Computed values

r²SCAN predicts that PdTe2 (space group P-3m1) has a bulk modulus of 53 GPa. In experiments on PdTe2 (P-3m1), the bulk modulus is 59 GPa (trigonal layered CdI2-type, powder, 300 K, high-pressure XRD).

GGA-PBEsol gives HfNbFe3Ru (space group R3m) a bulk modulus of 208 GPa.

r²SCAN predicts that PaRu3B (space group Pm-3m) has a bulk modulus of 250 GPa.

r2SCAN+U gives CrVO4 (space group Cc) a bulk modulus of 145 GPa. When CrVO4 (CrVO4-type, Cmcm) is measured, the bulk modulus is 63 GPa.

r²SCAN predicts that MnFeAl2 (space group I4/mmm) has a bulk modulus of 119 GPa.

r²SCAN predicts that Ag5(HF2)2F8 (space group C2/m) has a bulk modulus of 47 GPa.

r²SCAN gives BaBe5P4 (space group I-4m2) a bulk modulus of 82 GPa.

r²SCAN gives columbite-type CdV2O6 a bulk modulus of 134 GPa.

r2SCAN+U predicts that Cu2MnFeIn2O8 (space group P2_1/m) has a bulk modulus of 167 GPa.

r²SCAN predicts that Al2S3 (space group R-3c) has a bulk modulus of 106 GPa.

r²SCAN gives CoAl3O6 (space group Pc) a bulk modulus of 260 GPa.

r2SCAN+rVV10 gives NaMnAs (space group P4/nmm) a bulk modulus of 42 GPa.